Calculations on tetragonal MnFe2Pd4Ni5 in P4mm, tetragonal (under biaxial strain of -1.2% in the (110) plane) with PET-OMat-S (machine-learned potential) yield an energy relative to the unstrained structure of 2.936 meV atom⁻¹ and a mean biaxial stress (tension positive) of -2.983 GPa.
With PBEsol, we obtain for rhombohedral SnAl2SiO6 in R3, rhombohedral a cell volume per atom of 10 Å³ per atom.
With SevenNet-0 (machine-learned potential), we obtain for SnCdSi2O6 in C2/c a compression modulus of 82 GPa.
As measured, Cu (Fm-3m) has a volume of 11.81 Å³/atom (diffraction). Calculations on cubic copper in Im-3m, cubic with PBEsol yield a cell volume per atom of 11 Å³ per atom.
In experiments on GeSb2Te4 (phase not stated), the formation enthalpy is -92 kJ/mol, or -0.136 eV/atom. Calculations on tetragonal GST124 in I-4m2, tetragonal with r2SCAN+rVV10 yield a heat of formation of 0.0 eV per atom.
Calculations on rhombohedral ZnCdW2O6 in R32, rhombohedral ((0001) in-plane biaxial strain of -4.5%, no out-of-plane cell relaxation) with PBEsol (remark: doubtful) yield an energy relative to the unstrained structure of 92.52 meV atom⁻¹.
Calculations on a sheet of CdSiS3 with PBE (remark: doubtful) yield an electron work function of 5.0 eV.
In experiments on Ga2O3 (C2/m), a = 4.982, c = 13.433 Å (298 K, on the paper's own axes). In experiments on unstrained Ga2O3 (β, C2/m), the density is 5.88 g/cm³ (X-ray density). With PBEsol, we obtain for monoclinic gallium(III) oxide (under biaxial strain of -1% in the (100) plane) a lattice parameter a of 12.41 angstrom, a cell length b of 3.020 angstrom, a c lattice constant of 5.756 angstrom, a density of 5.928 g/cm³, an average distance from each atom to its closest neighbor of 1.863 angstrom and a min. Ga–1NN distance of 1.835 angstrom.